Computed values

- In in Fm-3m, (110) surface, 11.8 Å film: DFT-PBE work function φ 3.9 eV [expt.: In (phase not stated): work function 4.12 eV (polycrystal or average over low-index faces)]
- cubic Li2AgPd(110) in Fm-3m, cubic, 6.3 Å thin film: DFT (LDA) work function φ 4.0 eV
- PbSnTe2, (110)-oriented slab, approximately 10 Å thick, {100} in cubic notation, with cadmium replacing the outermost tin: DFT-r2SCAN (remark: doubtful) work function φ 4.7 eV
- orthorhombic PtNiAl2(100) in Pmn2_1, orthorhombic, 4.1 Å thin film: DFT-PBE work function φ 4.7 eV
- ScInN2 in C2/m, (100) surface, 14.5 Å film: rev-vdW-DF2 work function φ 4.1 eV
- CoFe, (110)-oriented slab, ~10 Å thick, outermost Fe replaced by Ag: DFT-PBEsol work function φ 4.9 eV
- W2Mo2Te7Se, two-dimensional (2D) nanosheet: MS2 (remark: doubtful) work function φ 4.7 eV
- WP2 in C2/m, (100) surface, 14.9 Å film: DFT-PBE work function φ 4.6 eV
- orthorhombic Nb2AsP(010) in Imm2, orthorhombic, 5.1 Å thin film: PW91 work function φ 4.5 eV
- PdAl, (001)-oriented slab, ~7 Å thick, outermost Al replaced by Ge: DFT-PBEsol work function φ 4.5 eV
- iron rhodium, (110)-oriented slab, film thickness ~11 Å: DFT-PBE work function φ 4.8 eV
- rhombohedral nickel selenide(11-20), 19.7 Å thin film: DFT-PBEsol work function φ 4.9 eV
- cubic molybdenum(001) in Im-3m, cubic, 6.3 Å thin film: DFT-PBE work function φ 3.8 eV [expt.: work function 4.5 eV (single crystal, (001) face, thermionic emission)]
- cubic Li2AgSn(110) in Fm-3m, cubic, 4.5 Å thin film: DFT (LDA) work function φ 3.6 eV
- monoclinic TiMoGe2Si2(100) in C2, monoclinic, 6.3 Å thin film: DFT-PBE work function φ 4.3 eV
- orthorhombic Ru2CoNi(110) in Pmmm, orthorhombic, 6.3 Å thin film: r2SCAN+rVV10 (remark: doubtful) work function φ 5.1 eV
- hexagonal niobium diselenide in P6_3/mmc, hexagonal, two-dimensional (2D) nanosheet, layer number N = 1: optB88-vdW work function φ 5.7 eV [expt.: NbSe2 (P63/mmc): work function 5.9 eV]
- orthorhombic palladium monosilicide(010), 5.2 Å thin film: DFT (LDA) work function φ 4.7 eV
- β-brass (CuZn), (110) slab, 6.3 Å thin film: DFT-PBE work function φ 4.6 eV
- orthorhombic IrCu2Al3(010) in Cmmm, orthorhombic, 6.3 Å thin film: DFT-r2SCAN work function φ 4.8 eV
- rhombohedral Li4Ag2InBi(11-20) in R3m, rhombohedral, 4.6 Å thin film: DFT-PBEsol work function φ 3.5 eV
- fcc aluminum(110), 9.9 Å thin film: PBE+D3(BJ) work function φ 4.0 eV [expt.: work function 4.23 eV ((110) face, recommended value from a review of measurements)]
- orthorhombic MgZn(100) in Pmmn, orthorhombic, 4.7 Å thin film: DFT-PBEsol work function φ 3.0 eV
- monoclinic TaMnGe4(100) in C2/m, monoclinic, 12.2 Å thin film: DFT-PBEsol work function φ 4.5 eV